crystal  symmetry  case  method  calculated VBM–CBM gap [eV]  experiment
SiO2  I-4m2  -  PBE0  8.24  SiO2 (amorphous, fused silica): band gap 9.0 eV (298 K)
LiNbO3-type zinc metagermanate  R3c, no. 161  -  r2SCAN meta-GGA  2.46  -
monoclinic ReHgCl6  C2, no. 5  -  HSE06 hybrid DFT  2.56  -
langasite-type TaAl3Sr3Si2O14  -  -  HSE06 hybrid DFT  6.41  -
orthorhombic SiB2O5  C2221, no. 20  non-spin-polarized  r2SCAN+rVV10  6.87  -
tetragonal W2SrO6  P4/mmm, no. 123  -  r2SCAN meta-GGA  0.00  -
cubic hafnium dioxide  Pa-3, no. 205  -  r2SCAN meta-GGA  4.41  HfO2 (phase not stated): band gap 6.0 eV (gate dielectric)
tetragonal Zr2PtO6  P42/mnm, no. 136  -  HSE06 hybrid DFT  2.64  -
monoclinic RbBC8  Pm, no. 6  -  r2SCAN+rVV10  0.39  -
monoclinic FeLiSe2  Cm, no. 8  -  HSE06 hybrid DFT  1.70  -
triclinic NbSiO4  P1, no. 1  -  r2SCAN meta-GGA  0.39  -
rhombohedral ordered Mg0.25Zn0.75S  R-3, no. 148  -  r2SCAN meta-GGA  2.11  Mg0.25Zn0.75S (alloy, P63mc): band gap 3.95 eV (film, 300 K, optical transmission)
tetragonal AlZn3Sb3  P42/nmc, no. 137  -  r2SCAN+rVV10  0.00  -
orthorhombic SnPtTe  Pca21, no. 29  -  r2SCAN meta-GGA  0.00  -
ZnTi3C2 MAX phase  -  -  DFT (PBEsol)  0.00  -
monoclinic calcium nitride  C2/m, no. 12  -  r2SCAN meta-GGA  0.00  Ca3N2 (α, anti-bixbyite, Ia-3): band gap 1.55 eV